GeBi2Te4 [R3m], (0001) in-plane biaxial strain of +1.5% / rVV10 / a 4.489 Å / length of lattice vector c 41.62 Å / ρ 6.864 g/cm3 / mean nearest-neighbour (NN) spacing 3.091 Å / shortest Ge–neighbor distance in the first coordination shell 2.929 Å / largest Ge–ligand distance in the first coordination shell 2.929 Å; vs experimental value: unstrained GeBi2Te4 (hexagonal, R-3m): density 7.54 g/cm³
LiMnSnO4 [Pmc21], spins ferromagnetic / revTPSS / net magnetic moment μ 0.6 μB/atom
PdPtSe2S2 [P21/c] / PBEsol / a 5.669 Å / length of lattice vector b 7.999 Å / length of lattice vector c 5.533 Å / ρ 6.930 g/cm3 / mean nearest-neighbour (NN) spacing 2.284 Å / conventional unit-cell parameter β 90.66 °
niobium rhodium germanide (NbRh6Ge6) [P6/mmm] / MACE-MPA-0 (machine-learned potential) / lowest optical-branch frequency at the BZ center (negative for an imaginary mode) -102.7 cm⁻¹
MoSeTe [P-6m2] / rev-vdW-DF2 / calculated Eg 0.5 eV
strontium lead zirconium oxide (SrPbZr2O6) [I4mm] / MACE-MPA-0 (machine-learned potential) / heat of formation -3.0 eV per atom
H3TeCCl3 [P21/c], -2% uniaxial strain along [010] / r2SCAN+D3(BJ) / a 10.33 Å / length of lattice vector b 6.194 Å / length of lattice vector c 10.66 Å / ρ 2.821 g/cm3 / mean nearest-neighbour (NN) spacing 1.749 Å / shortest Cl–neighbor distance in the first coordination shell 2.381 Å; vs experimental value: H3TeCCl3 (P21/c): a = 10.307 Å (crystal structure determination, on the paper's own axes)
CdSnN2 (cadmium tin nitride) [P-4m2] / PBE+D3 / heat of formation 0.2 eV per atom
ordered Ba0.5Sr0.5TiO3 [P4mm], (001) in-plane biaxial strain of +3% / rigid-ion Morse (force field) (remark: doubtful) / E(ε) − E(0) 14.91 meV per atom / average in-plane stress (tensile positive) 6.086 GPa
InGe2SbTe5 [P3m1] / LDA / calculated Eg^dir 0.609 eV
Fe2CoMnNi4 [Pmmm] / PBEsol / heat of formation 0.0 eV per atom
MgCd2 [C2/m], +2% biaxial strain in the (001) plane / PBEsol / electronic density of states near the Fermi level (within about 0.2 eV) 0.299 states/eV per atom / E(ε) − E(0) 3.645 meV per atom / average in-plane stress (tensile positive) 1.560 GPa